Calculated properties

When tetragonal TaO2 in #141 is calculated with hybrid DFT (HSE06), the calculated E_gap is 0.0 eV. When TaO2 (P42/mnm) is measured, the band gap is 0.3 eV (film, spectroscopic ellipsometry).

We ran B3PW91 on 4H diamond (C) in #194 (+1.6% uniaxial strain along [0001], other dimensions held) and found that its calculated E_gap is 6.8 eV. In the lab, unstrained C (diamond, Fd-3m) shows a band gap of 5.5 eV (300 K).

We ran DFT (r2SCAN) on monoclinic Y2ScIn3N6 in #5 (+1.6% uniaxial strain along [001]) and found that its volume per atom is 13 Å3/atom.

When monoclinic Zr2Ta3C5 in #12 (+2.25% biaxial strain in the (001) plane, other dimensions held) is calculated with DFT (PBEsol), the near-Fermi-level density of states (DOS, window half-width ≈ 0.2 eV) is 0.304 states/eV per atom, the ΔE vs. the undeformed cell is 25.37 meV per atom and the average in-plane stress (tensile positive) is 14.89 GPa.

We ran DFT (PBEsol) on hexagonal W5Mo2N7 in #187 (+3% shear strain between [0001] and [11-20]) and found that its mean nearest-neighbor separation is 2.140 Å, its shortest bond length from N to its first coordination sphere is 2.120 Å and its maximum first-shell N–neighbour separation r_max is 2.279 Å.

We ran DFT (PBE) on ScIrSi3 in I4mm and found that its D_calc is 6.481 g/cm³, its mean nearest-neighbor separation is 2.455 Å, its lattice parameter along the a axis is 4.093 Å, its lattice parameter c is 9.832 Å and its average distance from the Sc site to its 17 nearest neighbors is 3.181 Å.

We ran r2SCAN+rVV10 on monoclinic ordered GeS0.125Se0.875 in #8 and found that its calculated E_gap is 0.9 eV.

When trigonal CaFe2PAs in #156 (at 4 GPa) is calculated with DFT (r2SCAN), the near-Fermi-level density of states (DOS, window half-width ≈ 0.2 eV) is 0.620 states/eV per atom, the electron spin polarization in an energy window around E_F is -13.76 % and the max. atomic spin moment m_s is 2.440 μ_B.

We ran DFT (r2SCAN) on monoclinic Ta2O5 in #8 (+3% shear strain between [100] and [010]) (remark: doubtful) and found that its hole effective mass (harmonic mean over directions) is 2.278 m₀.

We ran DFT (PBE) on a sheet of NbWS2Se2 and found that its near-Fermi-level density of states (DOS, window half-width ≈ 0.2 eV) is 0.524 states/eV per atom.

We ran PBE+D3(BJ) on hexagonal TlGaSeTe in #187 and found that its volume per atom is 30 Å3/atom.

We ran revPBE on tetragonal Ti2HfCN2 in #107 and found that its near-Fermi-level density of states (DOS, window half-width ≈ 0.2 eV) is 0.322 states/eV per atom.

When rhombohedral ordered Ge0.125Si0.875 in #160 (+1.5% uniaxial strain along [0001]) is calculated with DFT (PBEsol), the conduction-band effective mass is 0.27 m₀.

We ran PET-OMat-S (machine-learned potential) on tetragonal SrCa6Cd in #123 (-0.8% biaxial strain in the (001) plane) (remark: doubtful: it relaxed to a cell whose proportions differ from the given one's by over 8%) and found that its volume per atom is 39 Å3/atom.

We ran PET-OMat-S+D3(BJ) (machine-learned potential) on hexagonal InTe in #187 (-1.5% biaxial strain in the (0001) plane) and found that its volume per atom is 35 Å3/atom. Experimentally, unstrained InTe (Fm-3m) has a volume of 29.22 Å³/atom (diffraction).

When hexagonal LaCeCu2Sn2 in #187 is calculated with RPBE, the net magnetic moment μ is 0.2 μB per atom.

When Cd2SSe in P3m1 is calculated with PET-MAD-S 1.6 (machine-learned potential), the volume per atom is 27 Å3/atom.

When Al4PAs2Sb in Amm2 is calculated with PBEsol+D3(BJ), the calculated E_gap is 0.6 eV.

We ran DFT (r2SCAN) on SnTe2 in Fd-3m and found that its D_calc is 6.145 g/cm³, its mean nearest-neighbor separation is 2.966 Å, its lattice parameter along the a axis is 11.74 Å and its average distance from the Te site to its 3 nearest neighbors is 2.966 Å.

We ran EAM (force field) on AuCu in Amm2 and found that its volume per atom is 15 Å3/atom. Experimentally, AuCu (P4/mmm) has a volume of 14.39 Å³/atom (diffraction).

We ran GW (G₀W₀@PBE) on trigonal GaAl2As3 in #156 (+1% biaxial strain in the (0001) plane) and found that its calculated minimum direct energy gap is 1.659 eV.

When Sr2CuWO6 in Fm-3m is calculated with AM05 (remark: doubtful: the run may have ended in a false, metastable or unconverged electronic or spin state), the net magnetic moment μ is 0.0 μB per atom.

When Ni9Al3C in P4/mmm is calculated with DFT (PBE), the lattice parameter along the a axis is 3.708 Å, the lattice parameter c is 10.53 Å, the D_calc is 7.122 g/cm³, the mean nearest-neighbor separation is 2.238 Å, the shortest bond length from Ni to its first coordination sphere is 1.854 Å and the maximum first-shell Ni–neighbour separation r_max is 2.622 Å.

When ScAl4BN6 in P3m1 (at 4.5 GPa) is calculated with DFT (PBEsol), the relative volume variation is -2.195 %.